formula, space group, case, method, remark, result, experiment
sulvanite-type TaCu3S4, -, -, r²SCAN, -, ρ 5.008 g/cm³; average nearest-neighbor distance 2.325 Å; a-axis lattice constant 5.493 Å; average distance between S and its 4 nearest neighbours 2.343 Å, a = 5.504 Å (powder)
ordered Hf0.25Ti0.75, -, "thin (0001)-oriented layer, thickness of about 9 Å, with substitution of the outermost Hf by In", PBEsol, -, electronic DOS in a window of about ±0.2 eV centered on the Fermi energy 1.461 states/eV per atom; near-EF spin polarization -5.94 %; highest spin magnetic moment among all atomic sites 0.338 μ_B, -
HfTi3S7O, Amm2, -, PBE, -, highest phonon frequency at q = 0 for the cell used in the calculation 498.9 cm-1, -
TiTa2C3, Immm, -, LDA, doubtful: it includes the strain energy of another functional's geometry, heat of formation -0.81 eV per atom, -